HSE06 run on delafossite AgAlO2 [R-3m], Cr substituting for Al, 1 in 16 finished: calculated width of the largest electronic gap close to EF = 2.675 eV, calculated highest occupied to lowest unoccupied eigenvalue gap = 2.675 eV, net spin magnetisation per cell = 3 μ_B, maximum local spin moment = 2.879 μ_B [lab value: undoped AgAlO2 (R-3m): optical gap 3.6 eV (powder, diffuse reflectance)]
LDA run on Rb3KAu2Sb2 [Pm, No. 6], neutral K vacancy, 32-atom cell finished: calculated width of the largest electronic gap close to EF = 1.011 eV, calculated highest occupied to lowest unoccupied eigenvalue gap = 0.000 eV